Calculated properties

## Ti₃Se (titanium selenide) (Pm3̄n, no. 223)
GGA-PBEsol results
V/N: 15.2 Å3/atom

## Ru-Sn compound RuSn₈ (P6̄2m, no. 189)
GGA-PBEsol results
V/N: 24.8 Å3/atom

## TiHf6Zr2 (Amm2)
PET-OMAD-S (machine-learned potential) results
V/N: 21.1 Å3/atom

## FeCrCu₄Si₂Se₈ (Amm2, no. 38)
r2SCAN meta-GGA results
V/N: 21.3 Å3/atom

## Sc-Pt-Zn compound ScPtZn (P6̄2m, no. 189)
DFT-LDA results
V/N: 16.5 Å3/atom

## BiF₃ (bismuth fluoride) (Cmcm, no. 63)
r2SCAN meta-GGA results
V/N: 13.6 Å3/atom
lab value: BiF3 (Fm-3m): volume 12.09 Å³/atom (295 K, diffraction)

## LaCuO₃ (lanthanum copper oxide) (P2₁/c, no. 14)
r2SCAN meta-GGA results
V/N: 15.0 Å3/atom
lab value: LaCuO3 (P4/mmm): volume 11.59 Å³/atom (diffraction)

## Be2Si2AsP3 (Pm)
rSCAN results
V/N: 17.2 Å3/atom

## InPd2SbBi (C2/m)
r2SCAN meta-GGA results
V/N: 22.7 Å3/atom

## Zr4NbPd3 (P4/mmm)
GGA-PBEsol results
V/N: 18.4 Å3/atom

## UW3N8 (Pm-3m)
GGA-PBEsol results
V/N: 10.2 Å3/atom

## Ti-Fe-Ni compound Ti₄FeNi (P4/mmm, no. 123)
r2SCAN meta-GGA results
V/N: 14.2 Å3/atom

## Nb-Mo compound NbMo₄ (Fmmm, no. 69)
r2SCAN meta-GGA results
V/N: 16.1 Å3/atom

## CaIn2Ir4Sn4 (I-42m)
GGA-PBEsol results
V/N: 21.2 Å3/atom

## Hf-Ti-Ag compound HfTiAg₂ (Cmm2, no. 35)
PET-OMat-S (machine-learned potential) results
V/N: 18.4 Å3/atom

## HfSn3S8 (R-3m)
PET-MAD-S 1.6 (machine-learned potential) results
V/N: 23.6 Å3/atom

## InGaAlN₃ (indium gallium aluminum nitride) (Pmm2, no. 25)
r2SCAN meta-GGA results
V/N: 12.3 Å3/atom

## K₂HgCl₄ (potassium mercury chloride) (C2/m, no. 12)
GGA-PBEsol results
V/N: 28.5 Å3/atom
lab value: K2HgCl4 (Pnma): volume 30.60 Å³/atom (diffraction)

## In₈Se₃S (Cm, no. 8)
PET-MAD-S 1.6 (machine-learned potential) results
V/N: 26.4 Å3/atom

## Pd-Au compound Pd₄Au₇ (P1̄, no. 2)
r2SCAN meta-GGA results
V/N: 16.6 Å3/atom

## Zr-Ru-Zn compound Zr₃RuZn₂ (P4/mmm, no. 123)
r2SCAN+SOC results
V/N: 18.0 Å3/atom

## Ge₅Sb₃ (Pm3̄m, no. 221)
r2SCAN meta-GGA results
V/N: 23.0 Å3/atom

## Mn₃B₄ (manganese boride) (C2/m, no. 12)
GGA-PBEsol results
V/N: 7.7 Å3/atom
lab value: Mn3B4 (Immm): volume 8.24 Å³/atom (diffraction)

## WCo5 (Pm)
r2SCAN meta-GGA results
V/N: 11.5 Å3/atom

## AuGa (P63/mmc)
PET-MAD-S 1.6 (machine-learned potential) results
V/N: 18.8 Å3/atom
lab value: AuGa (Pnma): volume 17.14 Å³/atom (diffraction)

## CuRb₅O₂Te (P4/mmm, no. 123)
MACE-MPA-0 (machine-learned potential) results
V/N: 33.5 Å3/atom

## Au₃TaS₄ (gold tantalum sulfide) (P4̄3m, no. 215)
PET-OMat-S (machine-learned potential) results
V/N: 27.4 Å3/atom

## Sc-Ag-Au-Al compound Sc₂AgAuAl₂ (P3, no. 143)
HSE06 hybrid DFT results
V/N: 18.5 Å3/atom

## Ti4RuAlN2 (P-6m2)
GGA-PBEsol results
V/N: 12.4 Å3/atom

## Zr2PdPtIn4 (P4/mmm)
r2SCAN meta-GGA results
V/N: 19.7 Å3/atom

## LaBaNO (R3m, no. 160)
r2SCAN meta-GGA results
V/N: 19.9 Å3/atom

## 3R-WS₂
r2SCAN+D3(BJ) results
V/N: 18.0 Å3/atom
lab value: volume 17.74 Å³/atom (diffraction)